Al4Cu2NiPt in Pmmm; MACE-MPA-0 (machine-learned potential) (remark: doubtful: it relaxed to a cell whose proportions differ from the given one's by over 8%; without LO-TO splitting); maximum zone-center phonon frequency (no LO-TO splitting) 358 cm-1
NbO8TaY2 in C2, under uniaxial strain of +1.5% in the [001] direction; DFT-PBEsol (remark: without LO-TO splitting); maximum zone-center phonon frequency (no LO-TO splitting) 796 cm-1
Cs2SrV4O12 in P4/mmm; DFT-PBEsol (remark: without LO-TO splitting); maximum zone-center phonon frequency (no LO-TO splitting) 989 cm-1
B1 LaS, biaxially strained by +2% in the (001) plane; PET-OMat-S (machine-learned potential) (remark: without LO-TO splitting); maximum zone-center phonon frequency (no LO-TO splitting) 257 cm-1
HgSSeZn in R3m, under an applied pressure of 4 GPa; DFT-PBE (remark: without LO-TO splitting); maximum zone-center phonon frequency (no LO-TO splitting) 280 cm-1
AlAsGaSb in P3m1; PET-OMAD-S (machine-learned potential) (remark: without LO-TO splitting); maximum zone-center phonon frequency (no LO-TO splitting) 319 cm-1
ilmenite-type LiTaO3 in R-3; SevenNet-0+D3(BJ) (machine-learned potential) (remark: without LO-TO splitting); maximum zone-center phonon frequency (no LO-TO splitting) 762 cm-1
CsCl-type AgZn; DFT-PBE (remark: without LO-TO splitting); maximum zone-center phonon frequency (no LO-TO splitting) 144 cm-1
Cd2HgS2Se in P3m1; PET-OMat-S (machine-learned potential) (remark: without LO-TO splitting); maximum zone-center phonon frequency (no LO-TO splitting) 270 cm-1
vacancy-ordered double perovskite Br6Cs2Sn, constrained to the Cs2SnCl6 lattice; DFT-r2SCAN (remark: without LO-TO splitting); maximum zone-center phonon frequency (no LO-TO splitting) 221 cm-1 [lab value: unstrained Br6Cs2Sn (Fm-3m): highest zone-centre phonon 222 cm⁻¹ (298 K, nu3 (t1u) mode)]
CdTe2Zn in P-4m2, biaxially strained by +2.4% in the (110) plane; PET-OMat-S (machine-learned potential) (remark: without LO-TO splitting); maximum zone-center phonon frequency (no LO-TO splitting) 159 cm-1
Co2Fe3Ni7 in Pmm2; EAM (force field) (remark: without LO-TO splitting); maximum zone-center phonon frequency (no LO-TO splitting) 311 cm-1
Hg3S2Se in P3m1; PET-OMAD-S (machine-learned potential) (remark: without LO-TO splitting); maximum zone-center phonon frequency (no LO-TO splitting) 269 cm-1
N5Nb2Ti2V in R3m; MACE-MPA-0 (machine-learned potential) (remark: without LO-TO splitting); maximum zone-center phonon frequency (no LO-TO splitting) 559 cm-1
ReTi in Cmmm; DFT-PBE (remark: without LO-TO splitting); maximum zone-center phonon frequency (no LO-TO splitting) 265 cm-1
SbAl3P3As in Pmm2; GFN1-xTB (tight binding) (remark: without LO-TO splitting); maximum zone-center phonon frequency (no LO-TO splitting) 410 cm-1
B2 InY; DFT (LDA) (remark: without LO-TO splitting); maximum zone-center phonon frequency (no LO-TO splitting) 136 cm-1
L12 Al3Sc, biaxially strained by +1.5% in the (001) plane; DFT-PBE (remark: without LO-TO splitting); maximum zone-center phonon frequency (no LO-TO splitting) 323 cm-1
FeMnNiPt in P4mm; MACE-MPA-0 (machine-learned potential) (remark: without LO-TO splitting); maximum zone-center phonon frequency (no LO-TO splitting) 236 cm-1
AlTi in P-6m2, +2% (0001) biaxial strain, out-of-plane dimension fixed; DFT-PBE (remark: without LO-TO splitting); maximum zone-center phonon frequency (no LO-TO splitting) 324 cm-1
Al2GaIn2N5 in C2; PET-OMat-S (machine-learned potential) (remark: without LO-TO splitting); maximum zone-center phonon frequency (no LO-TO splitting) 684 cm-1
AlSb in P4/mmm; DFT-PBE (remark: without LO-TO splitting); maximum zone-center phonon frequency (no LO-TO splitting) 158 cm-1 [lab value: AlSb (F-43m): highest zone-centre phonon 319 cm⁻¹ (infrared reststrahlen reflectivity)]
Mg4ZnO5 in I4/mmm; DFT-PBE (remark: without LO-TO splitting); maximum zone-center phonon frequency (no LO-TO splitting) 617 cm-1
CuPt-ordered GaInSb2, under an applied pressure of 4 GPa; PET-OMAD-S+D3(BJ) (machine-learned potential) (remark: without LO-TO splitting); maximum zone-center phonon frequency (no LO-TO splitting) 232 cm-1
Cu2MnPbS4 in I-42m; MACE-MPA-0 (machine-learned potential) (remark: without LO-TO splitting); maximum zone-center phonon frequency (no LO-TO splitting) 311 cm-1
SnGeS2 in R3m; DFT-PBE (remark: without LO-TO splitting); maximum zone-center phonon frequency (no LO-TO splitting) 240 cm-1
TaW3 in R-3m; PET-OMAD-S (machine-learned potential) (remark: without LO-TO splitting); maximum zone-center phonon frequency (no LO-TO splitting) 208 cm-1
Fe4Pd in R-3m; EAM (force field) (remark: without LO-TO splitting); maximum zone-center phonon frequency (no LO-TO splitting) 288 cm-1
C3Si3Sn2Ti2 in R3m; SevenNet-0 (machine-learned potential) (remark: without LO-TO splitting); maximum zone-center phonon frequency (no LO-TO splitting) 780 cm-1
BInNP in P-6m2; PBE+D3(BJ) (remark: without LO-TO splitting); maximum zone-center phonon frequency (no LO-TO splitting) 726 cm-1
Sb2FeAlO6 in C2/m; MACE-MPA-0 (machine-learned potential) (remark: without LO-TO splitting); maximum zone-center phonon frequency (no LO-TO splitting) 705 cm-1
In2LaN3 in P-3m1; DFT-PBE (remark: without LO-TO splitting); maximum zone-center phonon frequency (no LO-TO splitting) 507 cm-1